DFT results

compound & space group & system & method & result & experiment \\
\hline
Te2O5 & C2/c & - & HSE & calculated band gap 3.40 eV & - \\
ZnSb2O4 & C2/m & - & r²SCAN+rVV10 & calculated band gap 2.17 eV & - \\
Th$_{3}$Ni$_{4}$In$_{13}$ & Pm$\bar{3}$n & - & r²SCAN, from the optical spectrum & plasma energy of the free electrons 2.26 eV & - \\
AlTiN$_{2}$ & P4/nmm & - & r²SCAN+rVV10 & bulk modulus 286 GPa & - \\
Ta3NbC4 & Cmmm & - & r²SCAN & volume 11.2 Å³/atom & - \\
Na$_{2}$GeSi$_{3}$P$_{6}$ & C2 & - & HSE & calculated least direct gap 1.53 eV; density 2.53 g/cm³; energy above competing phases 22 meV/atom & - \\
Ba$_{2}$Re$_{2}$O$_{9}$ & Pnma & - & Slack's formula on r²SCAN's elastic constants & lattice thermal conductivity at 300 K by Slack's formula 0.3 W/(m K) & - \\
BiGeO$_{4}$ & I4$_{1}$/a & - & r²SCAN+rVV10 & magnetic moment 0.00 μB/atom & - \\
Nb$_{3}$SiO$_{6}$F$_{6}$ (411) & Im$\bar{3}$m & - & r²SCAN & surface energy 0.61 J/m2 & - \\
Ti$_{2}$Ta$_{2}$O$_{9}$ & Pmmn & temperature: 300 & Boltzmann equation in r²SCAN & mean lattice thermal conductivity at 300 K by the Boltzmann equation in r2SCAN 5.71 W/(m K); lattice thermal conductivity in r2SCAN at 300 K in the worst direction 2.91 W/(m K); ratio of the lattice thermal conductivity in r2SCAN at 300 K in the best direction to that in the worst 3.1; mean width of the phonons, as a share of their frequency, in r2SCAN at 300 K 2.8 %; share of the lattice thermal conductivity that is tunnelling between modes at 300 K by the Boltzmann equation in r2SCAN 7.53 % & - \\
Ti7Fe17Si8 & Fm-3m & - & r²SCAN & formation energy -0.46 eV/atom & - \\
Tl$_{2}$GeTe$_{3}$ & Pnma & temperature: 300 & Boltzmann equation in r²SCAN & mean width of the phonons, as a share of their frequency, in r2SCAN at 300 K 8.5 % & - \\
La$_{2}$ZnSnO$_{6}$ & P2$_{1}$/c & - & HSE & formation energy -2.61 eV/atom & - \\
PbThMo$_{10}$Re$_{2}$Se$_{6}$S$_{10}$ & P$\bar{1}$ & temperature: 300 & r²SCAN & lattice thermal conductivity in its best direction at 300 K by the Boltzmann equation in r2SCAN 0.86 W/(m K); mean lattice thermal conductivity with one isotope of each element at 300 K by the Boltzmann equation in r2SCAN 0.70 W/(m K); share of the heat-carrying phonons' scattering that is by four-phonon collisions at 300 K by the Boltzmann equation in r2SCAN 10.1 %; free path beyond which half of the heat is carried at 300 K by the Boltzmann equation in r2SCAN 5.2 nm; lattice thermal conductivity along a at 300 K by the Boltzmann equation in r2SCAN 0.76 W/(m K); lattice thermal conductivity along b at 300 K by the Boltzmann equation in r2SCAN 0.71 W/(m K) & - \\
YCrB$_{4}$ & Pbam & - & r²SCAN+rVV10 & formation energy -0.72 eV/atom & - \\
4H-gallium monoselenide (0001) & - & - & r²SCAN+rVV10 & surface energy 0.13 J/m2 & - \\
SrPd3Ag2 & P6/mmm & - & r²SCAN & shear modulus 43 GPa; Young's modulus 114 GPa & - \\
Ca$_{2}$Fe$_{3}$Sb(PO$_{4}$)$_{6}$ (10$\bar{1}$4) & R3 & - & r²SCAN+U & surface energy 0.78 J/m2 & - \\
UNbO$_{5}$ & Pbcm & element: O & harmonic phonons (r²SCAN, with PBEsol+U's Born charges) & root-mean-square displacement of O along one axis at 0 K by r2SCAN 0.0614 Å; root-mean-square displacement of O along one axis at 298 K by r2SCAN 0.095 Å & - \\
C36 TaZn$_{2}$ & P6$_{3}$/mmc & - & the Boltzmann equation for a metal (on r²SCAN's electron-phonon coupling, with PBEsol's spin-orbit correction) & mean free path of electrons at 300 K in r2SCAN, with any correction for spin-orbit coupling 9.7 nm; phonon-limited resistivity at 300 K in r2SCAN, with any correction for spin-orbit coupling 31.50 μΩ cm; resistivity at 300 K of a square wire 8 nm wide in r2SCAN, with any correction for spin-orbit coupling 60.6 μΩ cm; Drude lifetime of the electrons at 300 K 20.7 fs; ratio of the highest to the lowest resistivity by direction in r2SCAN, with any correction for spin-orbit coupling 1.09; phonon-limited resistivity at 300 K along the best direction in r2SCAN, with any correction for spin-orbit coupling 29.73 μΩ cm & - \\
Ag$_{3}$Mg$_{2}$O$_{3}$ & R$\bar{3}$m & - & r²SCAN & magnetic moment 0.00 μB/atom & - \\
Sr$_{2}$AgHg$_{2}$(AsO$_{4}$)$_{3}$ & I4$_{1}$/acd & - & HSE & calculated band gap 2.62 eV & - \\
K2TaSbO6 & Fm-3m & - & DD-RSH-CAM with spin-orbit coupling & calculated band gap 5.79 eV & - \\
CdTe$_{3}$ & C2/c & - & r²SCAN+rVV10 & volume 34.3 Å³/atom & - \\
InGe$_{2}$Te & P$\bar{3}$m1 & carriers: both & HSE06 with spin-orbit coupling where it matters, at 300 K & density-of-states mass of the electrons in HSE06 0.14 mₑ; density-of-states mass of the holes in HSE06 0.82 mₑ & - \\
AlP3N6 & Ia-3 & - & r²SCAN & formation energy -0.23 eV/atom & - \\
L10 FeNi & P4/mmm & - & OFR2 & density 8.74 g/cm³; states at Fermi level 0.57 per eV per atom & FeNi (tetrataenite, P4/mmm): density 8.28 g/cm³ \\
anti-bixbyite Mg$_{3}$Sb$_{2}$ & - & - & r²SCAN & shear modulus 22 GPa; Young's modulus 55 GPa & Mg3Sb2 (P-3m1): shear modulus 15.7 GPa (resonant ultrasound spectroscopy), Young's modulus 41 GPa (approximate value) \\
Mg$_{4}$HgCd$_{3}$Zn$_{4}$As$_{8}$ & I4$_{1}$ & - & r²SCAN & density 5.36 g/cm³; energy above competing phases 40 meV/atom; cohesive energy 2.33 eV/atom & - \\
lithium titanium molybdenum oxide (Li2TiMoO6) & R3 & - & r²SCAN+U & magnetic moment 0.00 μB/atom & - \\
rutile SnO2 & P42/mnm & - & r²SCANh & calculated band gap 2.79 eV & band gap 3.62 eV (300 K) \\
TlGaO2 & Ima2 & - & a fit to the RPA's screening (on r²SCAN's bands) & inverse range of the screening 1.30 Å⁻¹ & - \\